Computed values

## Rb2HfClBr5 in I4mm
rev-vdW-DF2 results
remark: doubtful
electron effective mass m*: 1.26 m0

## MgHgCdTe3 in P3m1
PET-OMAD-S (machine-learned potential) results
volume per atom: 34.1 Å³/atom

## CuCNS in P63mc, -2.4% uniaxial strain along [1-100], other dimensions held
GGA-PBEsol results
orientationally averaged effective hole mass (harmonic average): 0.751 m0
E(ε) − E(0): 2.079 meV/atom
uniaxial stress σ (positive in tension): -1.507 GPa

## WIr2Co in Ama2
r2SCAN meta-GGA results
enthalpy of formation: -0.19 eV/atom

## KTaO3 in Pm-3m, +2% biaxial strain in the (110) plane
WC results
volume per atom: 13.0 Å³/atom
experiment: unstrained KTaO3 (Pm-3m): volume 12.69 Å³/atom (298 K, diffraction)

## AlTiTaO6 in P42nm
mBJ results
orientationally averaged effective hole mass (harmonic average): 2.071 m0

## CsReCl6 in R-3m
r2SCAN meta-GGA results
spin polarization near EF: 100 %
maximum spin magnetic moment on a single atom: 1.661 Bohr magnetons

## CdGeO3 in R-3c
DFT-LDA results
electron effective mass m*: 0.18 m0

## LaPtAlO6 in P312
BLYP results
electronic DOS in a window of about ±0.2 eV centered on the Fermi energy: 0.930 states/eV per atom

## Mn2Pt3Au3 in Pmmm
GGA-PBEsol results
magnetization M: 1.15 μ_B/atom

## CaMgTi2O6 in Pmn21
r2SCAN meta-GGA results
orientationally averaged effective hole mass (harmonic average): 0.869 m0

## C4H12Br4FeP in F-43m, 1.5 GPa
r2SCAN+D3(BJ) results
magnetization M: 0.23 μ_B/atom

## ordered Cd0.25Zn0.75S0.75Se0.25 in R3m
GGA-PBEsol results
calculated bandgap: 0.00 eV

## Ba2FeTaO6 in P4/mmm
MACE-MPA-0 (machine-learned potential) results
remark: not the ground state
second-order elastic constant C44: 84.39 GPa
νH: 0.260
longitudinal wave speed cL in a polycrystal: 5.868 km s⁻¹
polycrystalline transverse sound velocity: 3.344 km s⁻¹
Debye temperature from elastic constants: 459.7 K

## Mg2Cd3S3Se2 in Imm2, -1% uniaxial strain along [001]
r2SCAN meta-GGA results
electron effective mass m*: 0.19 m0

## hexaiodobenzene (C6I6)
TPSSh results
calculated bandgap: 1.92 eV

## CaTiCl6 in R-3
r2SCAN meta-GGA results
lowest optical phonon frequency at Γ (imaginary shown as negative): 87.52 cm⁻¹
absorption edge at α = 10 μm⁻¹: 2.545 eV
R(589 nm): 17.19 %
refractive index n (λ = 589 nm): 2.417
589 nm extinction coefficient: 0.000
refractive index n (λ = 193 nm): 1.997

## ordered Zn0.5Mg0.5Se in P1
GGA-PBEsol results
enthalpy of formation: -0.92 eV/atom

## Ca2CoNi3P4 in P-4m2
HSE06 hybrid DFT results
remark: doubtful
volume per atom: 14.5 Å³/atom

## GaSeBr7 in Pc, -1% uniaxial strain along [100]
r2SCAN+D3(BJ) results
orientationally averaged effective hole mass (harmonic average): 2.759 m0

## Sb4Te3 in R-3m
HSE06 hybrid DFT results
remark: doubtful: it includes the strain energy of another functional's geometry
enthalpy of formation: -0.08 eV/atom

## TaMo4Se10 in P1, 1.5 GPa
r2SCAN+D3(BJ) results
d_max from Ta to its first coordination shell: 2.563 Å
volumetric change: -2.994 %

## CeZnIn in P63/mmc
HSEsol results
calculated bandgap: 0.00 eV

## Zr2WAg in P4/mmm
r2SCAN meta-GGA results
enthalpy of formation: 0.01 eV/atom